{"formula": "monoclinic Zn₂MoO₄(SeO₃)", "sg": "P2₁", "xc": "vdW-DF-cx", "lattice parameter a [Å]": 5.151, "length of lattice vector b [Å]": 8.298, "c-axis lattice parameter [Å]": 7.203, "β [deg]": 98.78}
{"formula": "orthorhombic KIn(TeO₃)₂", "sg": "Pnma", "xc": "RPBE", "lattice parameter a [Å]": 14.056, "length of lattice vector b [Å]": 5.961, "c-axis lattice parameter [Å]": 9.021, "experiment": "a = 13.304, b = 5.834, c = 8.251 Å (298 K, diffraction, on the paper's own axes)"}